Q: What does r²SCAN give for intermetallic Ca2Rh3Ni in No. 166 (-1% strain applied along the [1-100] axis)?
A: The lattice constant a is 5.274 Å, the lattice constant c is 12.50 Å, the density is 7.354 g/cm³, the mean distance to the nearest neighbour is 2.723 Å, the shortest distance from Rh to its first shell of neighbours is 2.579 Å and the longest distance from Rh to its first shell of neighbours is 2.665 Å.

Task: estimate the r²SCAN result for B5N3P2 in Imm2.
Answer: lattice constant a 2.836 Å, lattice constant b 14.33 Å, lattice constant c 3.950 Å, density 3.271 g/cm³ and mean distance to the nearest neighbour 1.635 Å

Task: estimate the r²SCAN+D3(BJ) result for TaWS4 in P1.
Answer: lattice constant a 3.251 Å, lattice constant b 5.641 Å, lattice constant c 6.353 Å, density 7.356 g/cm³, mean distance to the nearest neighbour 2.419 Å and mean distance from W to its 6 nearest neighbours 2.418 Å

Task: estimate the r²SCAN result for ordered Cs0.5Li0.5I in No. 129 (-3% strain applied along the [001] axis).
Answer: lattice constant a 5.641 Å, lattice constant c 10.33 Å, density 3.977 g/cm³, mean distance to the nearest neighbour 3.010 Å, shortest distance from Li to its first shell of neighbours 2.673 Å and longest distance from Li to its first shell of neighbours 2.957 Å

Task: estimate the HSE06+D3 result for HfSe2 in R-3m (at 1 GPa).
Answer: lattice constant a 3.717 Å, lattice constant c 18.86 Å, density 7.425 g/cm³, mean distance to the nearest neighbour 2.653 Å, shortest distance from Se to its first shell of neighbours 2.653 Å and longest distance from Se to its first shell of neighbours 2.653 Å
In the lab, HfSe2 (P-3m1) at ambient pressure shows a density of 7.46 g/cm³.

Q: What does r²SCAN give for hexagonal germanium oxide (-0.8% strain applied along the [1-100] axis)?
A: The lattice constant a is 4.962 Å, the lattice constant c is 5.682 Å, the density is 4.281 g/cm³, the mean distance to the nearest neighbour is 1.742 Å, the shortest distance from O to its first shell of neighbours is 1.742 Å and the longest distance from O to its first shell of neighbours is 1.749 Å.
Experimentally, unstrained GeO2 (hexagonal, α-quartz type, P3121) has a density of 4.228 g/cm³. Experimentally, unstrained GeO2 (low-quartz structure, hexagonal, P3121) has a = 4.97, c = 5.65 Å.

Task: estimate the r²SCAN result for ordered In0.5Ga0.5 in No. 227.
Answer: lattice constant a 7.126 Å, density 6.775 g/cm³ and mean distance to the nearest neighbour 3.086 Å

Q: What does r²SCAN give for mercury(II) telluride in No. 216 (-1% strain applied along the [111] axis)?
A: The lattice constant a is 6.565 Å, the density is 7.706 g/cm³, the mean distance to the nearest neighbour is 2.840 Å, the shortest distance from Hg to its first shell of neighbours is 2.840 Å, the longest distance from Hg to its first shell of neighbours is 2.844 Å and the mean transverse strain is 0.295 %.
Measurements on unstrained HgTe (F-43m) find a = 6.46 Å and a density of 8.081 g/cm³ (single crystal, 290 K).

Q: What does r²SCAN give for Mo2Ag2Cu in I4mm (at 12 GPa)?
A: The lattice constant a is 2.625 Å, the lattice constant c is 20.85 Å, the density is 10.89 g/cm³, the mean distance to the nearest neighbour is 2.625 Å, the shortest distance from Cu to its first shell of neighbours is 2.625 Å and the longest distance from Cu to its first shell of neighbours is 2.664 Å.

Task: estimate the r²SCAN result for τ-MnAl in P4/mmm (-1.6% biaxial strain in the (110) plane).
Answer: lattice constant a 2.710 Å, lattice constant c 3.594 Å, density 5.157 g/cm³, mean distance to the nearest neighbour 2.607 Å, shortest distance from Al to its first shell of neighbours 2.607 Å and longest distance from Al to its first shell of neighbours 2.710 Å
Measurements on unstrained MnAl (τ (L1_0), P4/mmm) find a density of 5.2 g/cm³. Measurements on unstrained MnAl (τ, tetragonally distorted CsCl type, P4/mmm) find a = 2.77, c = 3.54 Å.

Q: What does GGA-PBEsol give for intermetallic Gd2MnFe2 in No. 71 (at 7.5 gigapascals)?
A: The lattice constant a is 3.666 Å, the lattice constant b is 5.000 Å, the lattice constant c is 8.722 Å, the density is 9.996 g/cm³, the mean distance to the nearest neighbour is 2.463 Å and the shortest distance from Gd to its first shell of neighbours is 2.805 Å.

Task: estimate the r²SCAN result for ordered Hg0.4Zn0.6Se0.8Te0.2 in No. 160 (at 2 gigapascals).
Answer: lattice constant a 4.157 Å, lattice constant c 51.44 Å, density 6.734 g/cm³, mean distance to the nearest neighbour 2.511 Å, shortest distance from Hg to its first shell of neighbours 2.608 Å and longest distance from Hg to its first shell of neighbours 2.625 Å

Q: What does r²SCAN give for Mg4Pt3AuGa2 in C2?
A: The lattice constant a is 8.865 Å, the lattice constant b is 5.482 Å, the lattice constant c is 8.274 Å, the density is 9.545 g/cm³, the mean distance to the nearest neighbour is 2.601 Å and the β of the conventional cell is 118.2 °.

Q: What does r²SCAN give for intermetallic Pd5Ag3 in No. 65 (+1.6% strain applied along the [010] axis)?
A: The lattice constant a is 7.820 Å, the lattice constant b is 8.217 Å, the lattice constant c is 3.927 Å, the density is 11.26 g/cm³, the mean distance to the nearest neighbour is 2.770 Å and the shortest distance from Ag to its first shell of neighbours is 2.765 Å.

Task: estimate the r²SCAN result for θ-Al2O3 in C2/m (at 1.5 GPa).
Answer: lattice constant a 11.76 Å, lattice constant b 2.903 Å, lattice constant c 5.608 Å, density 3.647 g/cm³, mean distance to the nearest neighbour 1.782 Å and shortest distance from O to its first shell of neighbours 1.751 Å
In the lab, Al2O3 (C2/m) shows a = 11.795, b = 2.91, c = 5.621 Å (powder, diffraction structure refinement, on the paper's own axes). In the lab, Al2O3 (θ, C2/m) at ambient pressure shows a density of 3.69 g/cm³.

Q: What does r²SCAN+rVV10 give for SnMo2S5Se in No. 8 (biaxial ε∥ = -2%, (001) plane)?
A: The lattice constant a is 13.49 Å, the lattice constant b is 3.275 Å, the lattice constant c is 8.810 Å, the density is 5.010 g/cm³, the mean distance to the nearest neighbour is 2.453 Å and the shortest distance from Mo to its first shell of neighbours is 2.368 Å.

Q: What does r²SCAN give for ordered Mg0.4Zn0.2Cd0.4O in No. 44?
A: The lattice constant a is 3.325 Å, the lattice constant b is 16.79 Å, the lattice constant c is 4.808 Å, the density is 5.183 g/cm³ and the mean distance to the nearest neighbour is 2.013 Å.

Task: estimate the GGA-PBEsol result for silver vanadium fluoride (AgVF6) in No. 12 (+2% strain applied along the [010] axis).
Answer: lattice constant a 9.453 Å, lattice constant b 5.972 Å, lattice constant c 5.442 Å, density 3.567 g/cm³, mean distance to the nearest neighbour 1.863 Å and shortest distance from F to its first shell of neighbours 1.790 Å

Q: What does HSE give for In5Ga2P5As2 in No. 160 (biaxial ε∥ = +0.75%, (0001) plane)?
A: The lattice constant a is 4.158 Å, the lattice constant c is 70.67 Å, the density is 4.793 g/cm³, the mean distance to the nearest neighbour is 2.495 Å, the shortest distance from As to its first shell of neighbours is 2.522 Å and the longest distance from As to its first shell of neighbours is 2.645 Å.

Task: estimate the r²SCAN result for zinc orthosilicate in No. 164.
Answer: lattice constant a 5.956 Å, lattice constant c 4.842 Å, density 4.975 g/cm³ and mean distance to the nearest neighbour 1.774 Å
Measurements on Zn2SiO4 (willemite, R-3) find a density of 4 g/cm³ (specific gravity).

Task: estimate the HSE result for Hf2N2O in No. 12.
Answer: lattice constant a 10.46 Å, lattice constant b 4.241 Å, lattice constant c 6.772 Å, density 9.837 g/cm³, mean distance to the nearest neighbour 2.083 Å and β of the conventional cell 115.7 °

Q: What does r²SCAN+D3(BJ) give for Ti3Sn2S5Se5 in P3m1 (at 6 GPa)?
A: The lattice constant a is 3.515 Å, the lattice constant c is 27.61 Å, the density is 5.263 g/cm³, the mean distance to the nearest neighbour is 2.501 Å, the shortest distance from Sn to its first shell of neighbours is 2.517 Å and the longest distance from Sn to its first shell of neighbours is 2.616 Å.

Q: What does r²SCAN give for corundum-type vanadium trioxide in No. 167?
A: The lattice constant a is 4.973 Å, the lattice constant c is 14.01 Å, the density is 4.976 g/cm³, the mean distance to the nearest neighbour is 1.970 Å, the shortest distance from V to its first shell of neighbours is 1.970 Å and the longest distance from V to its first shell of neighbours is 2.065 Å.
Experimentally, it has a = 4.952, c = 14.002 Å (diffraction) and a density of 4.87 g/cm³ (corundum, given as specific gravity).

Q: What does HSE give for cadmium diphosphide in No. 33 (biaxial ε∥ = -2.4%, (001) plane)?
A: The lattice constant a is 9.701 Å, the lattice constant b is 5.309 Å, the lattice constant c is 5.328 Å, the density is 4.221 g/cm³, the mean distance to the nearest neighbour is 2.282 Å and the shortest distance from P to its first shell of neighbours is 2.163 Å.
Experimentally, CdP2 (Pna21) has a = 9.9, b = 5.408, c = 5.171 Å (diffraction, on the paper's own axes). Experimentally, unstrained CdP2 (α, Pna21) has a density of 4.19 g/cm³ (single crystal, directly measured density).